Simulation summary

PBE predicts that Ta7Co6B8 in P6/m has a formation energy from the elements of -0.63 eV per atom.

rev-vdW-DF2 predicts that rhombohedral Zr3Si3N8 in R3 has a mh* (harmonic average over directions) of 1.751 mₑ.

GW (G₀W₀@LDA) gives orthorhombic SnSiO4 in Cmmm (biaxially strained by -1.5% in the (010) plane) a computed Eg of 4.76 eV.

PBE predicts that Sc2YAlO6 in R3 has a computed Eg^dir of 4.426 eV.

rev-vdW-DF2 gives tetragonal In (indium) in I4_1/amd a lowest zone-center optical phonon frequency (negative if imaginary) of -25.73 cm-1.

PET-OMat-S (machine-learned potential) predicts that monoclinic Sc2BiFeO6 in Cm has a B0 of 54 GPa.

PW91 predicts that tetragonal ZrTi3NbN5 in I4mm has a computed Eg of 0.00 eV.

PBEsol predicts that PdMnS2 in Pmm2 (remark: not the ground state) has a total magnetic moment per atom of 0.89 μ_B/atom.

r²SCAN gives rhombohedral ZnSnN2 (zinc tin nitride) in R3m a formation energy from the elements of 0.03 eV per atom.

r²SCAN predicts that orthorhombic BaSrTi2O6 (BST50) in Pmm2 (+2.4% uniaxial strain parallel to [001]) has a lattice parameter along the a axis of 3.913 Å, a b of 5.625 Å, a c-axis lattice parameter of 5.761 Å, a crystallographic density Dx of 5.457 g/cm3, a mean nearest-neighbor separation of 2.063 Å and a minimum first-shell coordination distance d_min of O of 1.865 Å.

PBE+U gives orthorhombic BaFeBO4 in Cccm a computed k-mesh bandgap (can be wider than the actual bandgap, values under 0.1 eV given as 0) of 3.23 eV.

PBE0 predicts that monoclinic Al4PAs3 in Pc has a computed Eg of 2.81 eV.

LAK predicts that antiperovskite Co3GaN (remark: doubtful) has an average volume per atom of 10.9 Å3/atom.

HSE06 gives rhombohedral Nb4WCN4 in R3m a computed Eg of 0.00 eV.

revTPSS predicts that tetragonal Sb (antimony) in I4_1/amd has an average volume per atom of 28.2 Å3/atom. Measurements on Sb (R-3m) find a volume of 30.20 Å³/atom (diffraction).

PBE+D3(BJ) gives trigonal Ga4TeSe3 in P3m1 (+2.4% uniaxial strain parallel to [11-20]) a conduction-band effective mass of 0.07 mₑ.

rigid-ion Morse (force field) gives rhombohedral ScAlO3 (scandium aluminate) in R3c an average volume per atom of 10.0 Å3/atom. In the lab, ScAlO3 (Pnma) shows a volume of 9.30 Å³/atom (293 K, diffraction).

SevenNet-0 (machine-learned potential) predicts that rhombohedral BaPbH6 in R-3m has an average volume per atom of 13.8 Å3/atom.

PET-OMat-S (machine-learned potential) gives orthorhombic TiNbAl6 in Cmmm (-1.5% uniaxial strain parallel to [100]) an elastic strain energy of 2.913 meV atom⁻¹ and an axial stress under uniaxial loading (tensile positive) of -4.018 GPa.

r²SCAN gives monoclinic AlBiFe2O6 in C2/m (remark: not the ground state) a largest single-site spin moment (m_max) of 2.541 μ_B.

SevenNet-l3i5 (machine-learned potential) predicts that orthorhombic MnFe2Pd4Pt5 in Pmm2 has a VRH shear modulus G of 72.89 GPa, an E_VRH of 194.2 GPa, an isotropic Poisson ratio (VRH) of 0.332, a polycrystalline longitudinal sound velocity of 4.481 km/s, a polycrystalline shear wave velocity of 2.245 km/s and a Debye temperature (elastic) of 304.0 K.

MACE-MPA-0 (machine-learned potential) gives hexagonal TaB2 (tantalum diboride) in P6_3/mmc a lowest zone-center optical phonon frequency (negative if imaginary) of 80.18 cm-1.

HSE06 predicts that a nanosheet of HfZrTe2Se2 (ε_biax = +0.8% in plane) has an ionisation energy of 5.07 eV.

PBE predicts that cubic CoSi (cobalt monosilicide) in Fm-3m (remark: doubtful: it includes the strain energy of another functional's geometry) has an energy relative to the Pmmn phase of 522.8 meV atom⁻¹.